Experiment gives unstrained Mg2SiO4 (forsterite, Pnma) a band gap of 8.8 eV.
Q: What does WC give for magnesium orthosilicate (Mg2SiO4) [No. 227] (uniaxial strain ∥ [001]: +2.4%)?
A: The computed direct band gap is 4.668 eV.

In experiments on AuGa2 (Fm-3m) at ambient pressure, the volume is 18.57 Å³/atom (diffraction).
Q: What does PBE+D3 give for AuGa2 [No. 225] (at p = 5 GPa)?
A: The atomic volume is 18.0 Å^3/atom.

Measurements on GeO2 (rutile, P42/mnm) at ambient pressure find a band gap of 4.68 eV.
Task: estimate the HSE06@PBE result for rutile GeO2 [P42/mnm] (at 8 GPa).
Answer: computed direct band gap 3.859 eV

Q: What does r2SCAN give for TiNbC [No. 156]?
A: The density of states within about 0.2 eV of the Fermi energy is 0.944 states/eV per atom, the mean Fermi velocity ⟨vF⟩ is 2.704 10⁵ m/s, the isotropically averaged Drude plasma energy is 4.256 eV, the basal-plane Drude plasma energy ħω_p is 4.287 eV, the bare c-axis plasma frequency ωp,c is 4.194 eV and the ρ0λ averaged over transport directions is 8.432 10⁻¹⁶ Ω m².

Task: estimate the PBEsol result for CaNi2Si2 [No. 139].
Answer: density of states within about 0.2 eV of the Fermi energy 0.579 states/eV per atom, Hill shear modulus 58.21 GPa, E_VRH 149.5 GPa, elastic stiffness coefficient c11 200.4 GPa, elastic stiffness coefficient c12 52.44 GPa and elastic stiffness coefficient c13 86.98 GPa

In experiments on InGaO3 (P63/mmc) at ambient pressure, the volume is 11.42 Å³/atom (diffraction).
Q: What does PBEsol give for hexagonal InGaO3 [No. 194] (at p = 9 GPa)?
A: The atomic volume is 11.1 Å^3/atom.

Q: What does r2SCAN give for C15 TaV2 [Fd-3m] (+3% biaxial strain in the (001) plane)?
A: The intrinsic resistivity at 300 K is 98.2 micro-ohm cm.

In the lab, ZnSe (α, F-43m) shows a formation enthalpy of -157.8 kJ/mol, or -0.8177 eV/atom (298.15 K, second-law evaluation, uncertainty 13, torsion-effusion vapour pressure).
Q: What does PBEsol give for wurtzite zinc selenide [No. 186]?
A: The E_f is -0.66 eV/atom.

Q: What does PBEsol give for NbMo3 [No. 10]?
A: The density of states within about 0.2 eV of the Fermi energy is 0.498 states/eV per atom, the mean Fermi velocity ⟨vF⟩ is 7.332 10⁵ m/s, the Hill shear modulus is 110.3 GPa, the E_VRH is 289.2 GPa, the isotropically averaged Drude plasma energy is 7.697 eV and the ρ0λ averaged over transport directions is 7.551 10⁻¹⁶ Ω m².

Task: estimate the PET-OMAD-S (machine-learned potential) result for YCo2B2 [No. 139].
Answer: elastic stiffness coefficient c44 104.5 GPa, Poisson's ratio from the Hill-averaged bulk and shear moduli 0.213, longitudinal sound velocity vl (polycrystalline) 6.645 km s⁻¹, aggregate shear-wave velocity VS 4.011 km s⁻¹ and ΘD (elastic) 585.9 K

Experimentally, YNiSb (F-43m) at ambient pressure has a = 6.312 Å (diffraction).
Task: estimate the PBEsol result for YNiSb [F-43m] (at 3 GPa).
Answer: a 6.213 Å, mass density 7.459 g/cc, average nearest-neighbor distance 2.690 Å, shortest Y–neighbor distance in the first coordination shell 2.690 Å, longest Y–X distance (X = first-shell neighbor) 2.690 Å and volumetric strain -2.719 %

Measurements on C (diamond, Fd-3m) at ambient pressure find a band gap of 5.33 eV (298 K).
Task: estimate the rev-vdW-DF2 result for carbon (C) [No. 166] (at p = 1 GPa).
Answer: computed energy band gap 0.00 eV